DFT results

Crystal  Space group  System  Functional  Remark  Result  experiment
RbNa7Co2O6  C2/m  -  r2SCAN  -  theoretical gap between filled and empty bands at the mesh's k-points, which can be wider than the band gap (0 if under 0.1 eV) 1.01 eV  -
Ge2NPO  No. 9  (001)-plane biaxial strain: +1.2%  PBEsol  -  mean electron mass 0.27 electron masses  -
cupric oxide  No. 131  -  PBE+D4  -  volume 11.1 Å³ per atom  CuO (C2/c): volume 9.85 Å³/atom (diffraction)
Sc2Zr2Al3  No. 191  -  PET-MAD-S 1.6 (machine-learned potential)  -  shear modulus (Hill average) 57.03 GPa; Young's modulus (Hill average) 136.2 GPa; elastic constant C11 152.0 GPa; elastic constant C12 18.64 GPa; elastic constant C13 43.24 GPa; elastic constant C33 154.9 GPa  -
Ruddlesden-Popper strontium orthostannate  No. 139  -  PBEsol  -  volume 14.8 Å³ per atom  -
Sr4MgTi3O10  No. 139  -  PBEsol  -  energy of formation -2.87 eV per atom  -
boron phosphate  No. 1  -  PBE0@PBE  -  theoretical smallest direct gap 8.560 eV  -
FeZnPBr  No. 6  (100)-plane biaxial strain: +1.6%  PBE  -  density of states within about 0.2 eV of the Fermi level 0.659 states/eV per atom; largest spin moment on one atom 2.713 μB; energy relative to the unstrained cell 2.021 meV/atom; mean in-plane stress, positive in tension 1.100 GPa  -
MgSnZn2O4  No. 111  at 4 GPa  PBE  -  lattice constant a 4.808 Å; lattice constant c 4.684 Å; density 5.179 g/cm³; mean distance to the nearest neighbour 2.032 Å; shortest distance from O to its first shell of neighbours 1.996 Å; longest distance from O to its first shell of neighbours 2.234 Å  -
CsCl-type ruthenium aluminide  -  -  MS2  -  volume 13.3 Å³ per atom  volume 13.39 Å³/atom (diffraction)
NaMgNdHg  No. 216  uniaxial strain ∥ [001]: -2%  r2SCAN  not the ground state  density of states within about 0.2 eV of the Fermi level 1.671 states/eV per atom; mean Fermi velocity 1.857 10⁵ m/s; spin polarisation near the Fermi level 44.84 %; largest spin moment on one atom 3.264 μB; energy relative to the unstrained cell -4.321 meV/atom; uniaxial stress, positive in tension -0.247 GPa  -
CdHgZr2S6  R32  -  LDA  -  theoretical band gap 0.71 eV  -